Calculated properties

## Pt4PdCu4 [I4/mmm, no. 139]
PBEsol results
bulk modulus: 222 GPa

## NiAgF2(11-20) slab [R-3m, no. 166], 4.4 Å thick film
r2SCAN results
largest local spin magnetic moment μ_spin: 1.742 μ_B

## Nb2SbO7F [Cmmm]
SCAN+rVV10 results
hole effective mass (harmonic mean over directions): 2.177 m0

## zinc molybdate(0 0 1) slab [P2/c, no. 13], 9.7 Å thick film
HSEsol results
computed band-gap energy: 4.6 eV
experiment: ZnMoO4 (P2/c): optical gap 3.17 eV (at an unstated temperature, by optical absorption, on a powder of microcrystals)

## LaIr2GaGe(1 0 0) slab [P4/nmm, no. 129], 6.3 Å thick film
HISS results
remark: doubtful: it includes the strain energy of another functional's geometry
surface energy per unit area: 1.6 J/m^2

## UB2C [R-3m, no. 166], sulfur replacing carbon, 1 out of 6
HSE06 results
average DOS within approximately ±0.4 eV of the Fermi level: 0.257 states/eV per atom
spin polarisation of the electronic states near the Fermi level: 14.68 %
net magnetic moment of the simulation cell (spin only): 11.56 μ_B
largest local spin magnetic moment μ_spin: 1.682 μ_B

## AgSn4Sb5 [I4/mmm, no. 139], neutral tin-on-silver antisite, vs. pure elements, 50 atoms/cell
r2SCAN-L results
remark: doubtful: it includes the strain energy of another functional's geometry
E_f: -0.6 eV

## RhPt4 [R-3m]
PET-OMAD-S (machine-learned potential) results
average volume per atom: 15 Å3/atom

## ZnAlNO [Pca21], (100) surface, 11.0 Å film
r2SCAN+D3(BJ)-ATM results
conduction band minimum below the vacuum level: 3.5 eV

## Li2RhGa [F-43m, no. 216]
SCAN+rVV10 results
average DOS within approximately ±0.4 eV of the Fermi level: 0.281 states/eV per atom

## paramontroseite vanadium dioxide, hydrogen replacing oxygen (site 1 of 2), 1 out of 16
r2SCAN+rVV10 results
average DOS within approximately ±0.4 eV of the Fermi level: 0.409 states/eV per atom
spin polarisation of the electronic states near the Fermi level: 99.95 %
net magnetic moment of the simulation cell (spin only): 9 μ_B
largest local spin magnetic moment μ_spin: 1.042 μ_B

## Hg7ZnAsTe7 [Cm, no. 8], mid pair
r2SCAN results
remark: doubtful: the reference from which the result counts may be unsound
defect–defect interaction energy (negative if attractive): 0.128 eV